DFT results

Within GW (G₀W₀@r²SCAN), CsH<sub>5</sub>P<sub>2</sub>O<sub>8</sub> (#2) ((100) biaxial strain, ε = +1.5%) is found to have a calculated band gap of 8.9 eV.
strontium hafnium selenide (SrHfSe<sub>3</sub>) (#38) was studied in SCAN0, where its onset of strong absorption (10 per μm) equals 2.853 eV, its reflectance at 589 nm equals 24.39 %, its refractive index at 589 nm equals 2.952, its extinction coefficient at 589 nm equals 0.000, its refractive index at 193 nm equals 2.146 and its extinction coefficient at 193 nm equals 1.540.
La2FePdGe4 (Amm2) (spins ferromagnetic) was studied in LAK, where its density of states within about 0.4 eV of the Fermi level equals 0.551 states/eV per atom, its spin polarisation near the Fermi level equals -33.15 % and its largest spin moment on one atom equals 2.661 μB.
Within MACE-MPA-0+D3(BJ) (machine-learned potential), BaBi2Nb2O9 (I4/mmm) is found to have an elastic constant C11 of 308.3 GPa, an elastic constant C12 of 75.48 GPa, an elastic constant C13 of 82.88 GPa, an elastic constant C33 of 115.3 GPa and an elastic constant C44 of -326.3 GPa.
Within rMS-RPBEl, RhSnTe (P21/c) (remark: doubtful: it includes the strain energy of another functional's geometry) is found to have an energy of formation of -0.5 eV per atom.
PbCaC<sub>2</sub>O<sub>6</sub> (#148) was studied in GGA-PBEsol, where its calculated smallest direct gap equals 4.169 eV.
Co<sub>4</sub>Zr<sub>3</sub>Si<sub>4</sub> (#71) (biaxially strained by -2.4% in the (001) plane, cell otherwise fixed) was studied in r2SCAN meta-GGA, where its mean distance to the nearest neighbour equals 2.399 Å, its shortest distance from Si to its first shell of neighbours equals 2.283 Å and its longest distance from Si to its first shell of neighbours equals 2.742 Å.
Within TM, Bi<sub>2</sub>Rh (#12) is found to have a volume of 24 Å³ per atom. When Bi2Rh (P21/c) is measured, the volume is 24.14 Å³/atom (diffraction).
Within MACE-MPA-0 (machine-learned potential), cubic Bi3AlO (Pm-3m, cubic) is found to have a longitudinal speed of sound in a polycrystal of 3.162 km/s, a transverse speed of sound in a polycrystal of 1.028 km/s and an elastic Debye temperature of 117.6 K.
Te<sub>2</sub>Se (#186) (-1.5% [0001] uniaxial strain) was studied in rev-vdW-DF2, where its energy relative to the unstrained cell equals 0.699 meV/atom and its uniaxial stress, positive in tension equals -0.468 GPa.
Within HSE06 hybrid DFT, PtZr<sub>3</sub> (#63) is found to have a bulk modulus of 114 GPa.
MnYbSb<sub>2</sub> (#129) (FM configuration) was studied in rVV10+SOC (remark: 4f moments left out), where its net moment equals 0.8 μB per atom.
LaFCl2 (P63/mmc) (-1.6% biaxial strain in the (0001) plane) was studied in r²SCAN+D3(BJ), where its volume equals 23 Å³ per atom.
PdAg<sub>6</sub> (#148) was studied in r²SCAN+rVV10, where its energy of formation equals 0.0 eV per atom.
Within r2SCAN meta-GGA, AgCuSiSSe<sub>2</sub> (#4) is found to have a calculated band gap of 1.2 eV.
Within r²SCANh, Zn<sub>2</sub>Si<sub>2</sub>PSb<sub>2</sub>As (#5) ((001) biaxial strain, ε = +4.5%) is found to have a calculated band gap of 0.8 eV.